DFT results

According to BLYP, Ba2ZrTiO6 (space group Fm-3m) (remark: without LO-TO splitting) has a top zone-centre optical mode of 721 cm^-1. According to MACE-MPA-0+D3(BJ) (machine-learned potential), lithium sodium oxide (LiNaO) (space group P4/nmm) (-2.4% equibiaxial strain in (001), other strain components zero) has a strain energy of 6.363 meV atom⁻¹ and an average of the two in-plane principal stresses (tension taken as positive) of -4.728 GPa. At the r2SCAN level, Hf3TiO8 (space group Amm2) shows a ΔHf of -3.70 eV/atom. According to HSE06@PBE, AgY3S3TeSe (space group P-6) has a calculated direct gap Eg,dir of 2.486 eV. At the PBE level, intermetallic Li2PdAl (space group F-43m) (lattice parameters set to Li2AgAl values) shows a N(E) within ~0.2 eV of EF of 0.392 states/eV per atom and an average Fermi velocity of 8.147 10⁵ m/s. According to PBE, indium aluminum phosphide (In3Al2P5) (space group R3m) (+2.4% isotropic strain within the (0001) plane) has a CBM effective mass of 0.09 mₑ. In experiments on Y2BiO2 (I4/mmm), the band gap is 0 eV (a metal, no gap). At the r2SCAN level, yttrium bismuth oxide (Y2BiO2) (space group I4/mmm) shows a calculated bandgap energy of 0.00 eV. At the PBEsol level, bismuth scandium aluminum oxide (BiScAl2O6) (space group I-42m) (pressure: 8 GPa) shows a relative volume change of -3.564 %. According to mBJ, Zn3S2Se (space group P3m1) has a calculated direct gap Eg,dir of 3.078 eV. Experimentally, La2O3 (Ia-3) has a volume of 18.62 Å³/atom (diffraction). According to SevenNet-l3i5+D3(BJ) (machine-learned potential), cubic La2O3 (space group Ia-3) has a mean atomic volume of 18.2 Å³ per atom. At the LDA level, Cs2HF (space group R-3m) (under uniaxial strain of +1.2% in the [0001] direction) shows a mean atomic volume of 27.2 Å³ per atom. At the MACE-MPA-0 (machine-learned potential) level, NaCa2LaTi4O12 (space group P-42m) (+1.6% isotropic strain within the (100) plane) shows a mean atomic volume of 11.9 Å³ per atom.